As measured, CaTiO3 (perovskite) has a band gap of 3.5 eV (approximate value). r2SCAN gives calcium titanate (R3̄) (non-spin-polarized) a calculated band gap of 4.15 eV.

HSE06 predicts that Ba3Ga(BO3)3 (R-3) has a calculated band gap of 5.89 eV.

HSE06 gives Sr₂Mg₃H₁₀ (C2/m) a calculated band gap of 3.87 eV.

r2SCAN+rVV10 predicts that K₃TeCl (Pnma) has a calculated band gap of 2.37 eV.

In the lab, Tl2Te3 (C2/c) shows a band gap of 0.7 eV. GW (G₀W₀@HSE06) gives dithallium tritelluride (C2/c) a calculated band gap of 1.19 eV.

HSE06 gives YAl₃N₄ (Cm) a calculated band gap of 3.71 eV.

HSE06 predicts that Al₂BiAs (I4̄2d) has a calculated band gap of 1.40 eV.

GW (G₀W₀@r2SCAN) gives strontium trisulfide (Aea2) a calculated band gap of 2.84 eV.

GW (G₀W₀@HSE06) predicts that β-Ca₃Al₂N₄ has a calculated band gap of 4.70 eV.

Experimentally, GaAl2N3 (alloy, P63mc) has a band gap of 4.87 eV (film, optical transmittance and reflectance). HSE06 predicts that GaAl₂N₃ (Cm) has a calculated band gap of 4.68 eV.

HSE06 gives dicesium disulfide (Immm) a calculated band gap of 2.70 eV.

r2SCAN gives Li4BeF6 (P-1) a calculated band gap of 8.60 eV.

In the lab, CsCu2Cl3 (Cmcm) shows an optical gap of 4.33 eV (film, 90 K, optical absorption). HSE06 gives CsCu₂Cl₃ (Cmcm) a calculated band gap of 3.44 eV.

HSE06 gives LiBaPO4 (P63) a calculated band gap of 6.47 eV.

r2SCAN gives Fe₃Ge₂Si (P6/mmm) a calculated band gap of 0.00 eV.

HSE06 gives SiPN₃ (Pmn2₁) a calculated band gap of 5.32 eV.

DD-RSH-CAM with spin-orbit coupling predicts that anti-Ruddlesden-Popper Ca₄Sb₂O has a calculated band gap of 1.54 eV.

HSE06 predicts that CaMgS₂ (R3̄m) has a calculated band gap of 3.77 eV.

r2SCAN gives Co₆Si₂B (P6̄2m) a calculated band gap of 0.00 eV.

Experimentally, Mg3SbN (Pm-3m) has a smallest direct gap of 1.3 eV (film, 295 K, optical absorption onset). HSE06 predicts that Mg3SbN (Pm-3m) has a calculated band gap of 1.43 eV.

When Sr3Cu2Sc2O5S2 (I4/mmm) is measured, the band gap is 3.3 eV (polycrystal, 295 K, diffuse reflectance). HSE06 gives Sr₃Cu₂Sc₂O₅S₂ (I4/mmm) a calculated band gap of 3.19 eV.

HSE06 predicts that Ag₂InAlTe₄ (I4̄) has a calculated band gap of 1.51 eV.

r2SCAN predicts that TiNiAs (Pnma) has a calculated band gap of 0.00 eV.

HSE06 predicts that TiV₂O₄ (C2/m) has a calculated band gap of 1.34 eV.